Simulation summary

BaGa2Ge2O8 (P21/c); revPBE+D3; electronic part of the relative permittivity (εel) 3.09
CdCl2-type nickel chloride (R-3m, rhombohedral); HSE06; electronic part of the relative permittivity (εel) 3.10
rock-salt lithium iodide, using the r2SCAN-rVV10 relaxed structure; PBEsol (remark: on the structure from r²SCAN+rVV10); electronic part of the relative permittivity (εel) 4.25 [lab value: electronic permittivity = 3.8]
cubic ceria; B3LYP; electronic part of the relative permittivity (εel) 5.93 [lab value: electronic permittivity = 5.31 (fluorite)]
potassium dimolybdate (K2Mo2O7) (P-1, triclinic); r2SCAN0; electronic part of the relative permittivity (εel) 2.92
Ca2AlTaO6 (P21/c, monoclinic); HSE06; electronic part of the relative permittivity (εel) 3.80
alpha-tin monosulfide (Pnma, orthorhombic); LDA; electronic part of the relative permittivity (εel) 19.7 [lab value: electronic permittivity = 19 (single crystal, along b, 300 K, oscillator fit to polarised far-infrared reflectivity)]
monoclinic zinc tungstate; LDA; electronic part of the relative permittivity (εel) 5.54
rock-salt calcium oxide; B3LYP; electronic part of the relative permittivity (εel) 3.32 [lab value: electronic permittivity = 3.28 (square of refractive index)]
indium(I) iodide (InI) (Cmcm, orthorhombic), using the r2SCAN-rVV10 relaxed structure; r2SCAN+rVV10 with independent particles and HSE06's gap; electronic part of the relative permittivity (εel) 8.94 [lab value: electronic permittivity = 7.7]
Er-211 (Er211); PBE+D3; electronic part of the relative permittivity (εel) 6.49
DyFeO3 orthoferrite, r2SCAN-optimized structure; HSE06 (remark: on the structure from r²SCAN); electronic part of the relative permittivity (εel) 4.99